SnIrS4 [C2/m, No. 12] by r2SCAN+rVV10 -> net spin moment μ_S from a spin-orbit calculation 0.00 μB per formula unit
Nb2InC MAX phase (10-10) surface [P63/mmc, No. 194], terminated by In (out of Nb2In) over 2 Nb (out of Nb2In) and 2 C by r²SCAN -> Δz of surface In (positive away from the slab center) -0.02 angstrom
Sr2Sb2O2Se3 [C2/m] by r²SCAN -> volume per atom 24.0 Å3/atom; vs measured: Sr2Sb2O2Se3 (P21/c): volume 24.05 Å³/atom (295 K, diffraction)
BaZnP2O7 (001) surface [P-1, No. 2], terminated by BaO over 2 O, from the bulk band edges by HSE -> ionization potential 7.05 eV
PtSi3P2 [P1, No. 1], phosphorus-site oxygen (OP), 1a site at (0.94, 0.56, 0.6) by r2SCAN with HSE06 band edges -> emission FWHM at 300 K for hole capture in charge state 0 0.26 eV
orthorhombic Ti3Sn (010) surface, terminated by Ti over Sn by r²SCAN -> Δz of surface Ti (positive away from the slab center) -0.12 angstrom
CaPtSn [Pnma, No. 62], neutral missing platinum atom (VPt), Pt-rich conditions by r²SCAN -> formation energy of the unrelaxed defect 2.30 eV, net magnetic moment change Δμ 0.0 Bohr magnetons
chalcopyrite AgGaS2 [I-42d, No. 122], sulfur self-interstitial (S_i), at the chemical potential limit most favorable to the defect by r2SCAN with HSE06 band edges -> E_f(q = +2, E_F = E_VBM) 1.11 eV, E_f(q = +1, E_F = E_VBM) 1.06 eV, E_f(q = 0, E_F = E_VBM) 1.65 eV, E_f(q = -1, E_F = E_VBM) 4.33 eV, E_f(q = -2, E_F = E_VBM) 6.27 eV